Calculated properties

[hybrid DFT (HSE06)] N4TiZr3 (space group I4/mmm, tetragonal), neutral V_Zr (site 1 of 2), 32-atom cell: density of states within about 0.4 eV of the Fermi level = 0.270 states/eV per atom
[AM05] Re3S4TaTe4 (space group R3m, rhombohedral), Sb_Te (next to 3 Re), 1 in 16: density of states within about 0.4 eV of the Fermi level = 0.431 states/eV per atom
[vdW-DF2] Ge2Mn3Sn (space group P6/mmm, hexagonal), Pb_Sn, 1 in 6 (remark: doubtful: it includes the strain energy of another functional's geometry): substitution energy = 0.58 eV
[DFT (r2SCAN)] NiPd5 (space group R32, rhombohedral), (10-10)-oriented surface, 6.7 Å film: surface energy = 1.66 J/m2
[DFT (r2SCAN)] ErZn, (110)-oriented slab, about 7 Å thick, with La for the outermost Er: work function = 3.04 eV
[r2SCAN+D3(BJ)] Al4AsGaSb4 (space group R3m, rhombohedral), (11-20)-oriented surface, 8.6 Å film: ionization potential = 5.13 eV
[DFT (PBEsol)] NiP2Si (space group P3m1, trigonal), Sn_Si, 25% Sn: density of states within about 0.4 eV of the Fermi level = 0.370 states/eV per atom
[PET-OMAD-S (machine-learned potential)] YScNb3C4 (space group Cm): formation energy = -0.63 eV/atom
[DD-r2SCANH] O12Sc6Te (space group R-3, rhombohedral), Ti_Sc, 1 in 12: computed widest gap near the Fermi level = 2.637 eV, computed gap between filled and empty levels = 2.292 eV, net spin moment of the cell = 1 μB, largest spin moment on one atom = 0.294 μB
[HSE12s] MgMnSTe (space group Pmc21): largest spin moment on one atom = 4.593 μB
[hybrid DFT (HSE06)] MgPb6S7 (space group P-1), Sb substituting for S (site 4 of 4), 1 in 14 (remark: doubtful: it includes the strain energy of another functional's geometry): substitution energy = 2.67 eV
[PBEsol+U] blue gold (AuIn2) (remark: doubtful): density of states within about 0.4 eV of the Fermi level = 0.310 states/eV per atom
[GAM] ilmenite NiTiO3 (space group R-3) (remark: not the ground state): largest spin moment on one atom = 1.505 μB [experiment: ordered moment 2.25 μB (powder, for Ni, neutron diffraction)]
[DFT (PBEsol)] CHfSiZr, (110)-oriented slab, about 12 Å thick (on the ordered crystal's own axes): work function = 4.63 eV
[DFT (r2SCAN)] AsS2Sc3 (space group P-3m1, trigonal), (10-10)-oriented surface, 6.4 Å film: surface energy = 1.32 J/m2
[rVV10] HfSSe9Sn4 (space group Cm, monoclinic), atomically thin sheet, 1 layer: cleavage energy = 0.38 J/m2
[hybrid DFT (HSE06)] α-cristobalite germanium dioxide, (001)-oriented surface, 10.8 Å film: computed smallest direct gap = 3.945 eV [experiment: bulk GeO2 (rutile, P42/mnm): band gap 4.6 eV]
[DFT (r2SCAN)] CoGeU (space group Pnma, orthorhombic), (010)-oriented surface, 6.5 Å film: magnetic moment = 0.57 μB/atom
[DFT (r2SCAN)] Ag2ZnSnS2Te2 (space group Fmm2): lattice constant a = 8.092 Å, lattice constant b = 8.621 Å, lattice constant c = 12.51 Å
[hybrid DFT (HSE06)] yttrium iodide, Hf_Y in a sheet, 1 in 8: ionization potential = 4.58 eV
[DFT (LDA)] Cu5Sb (space group C2/m, monoclinic), (010)-oriented surface, 3.7 Å film (remark: doubtful): density of states within about 0.2 eV of the Fermi level = 0.325 states/eV per atom
[r2SCAN+D3(BJ)] In5P3Sb2 (space group C2, monoclinic), (100)-oriented surface, 19.4 Å film: ionization potential = 4.51 eV
[optPBE-vdW] NiSb2Ti3Zr3 (space group P31m, trigonal), neutral Ni_Sb, 27-atom cell: density of states within about 0.4 eV of the Fermi level = 1.157 states/eV per atom
[DFT (r2SCAN)] Cd5S2Se3 (space group Cm, monoclinic), neutral V_Se (site 1 of 3), 30-atom cell, from the pure elements: formation energy = 2.99 eV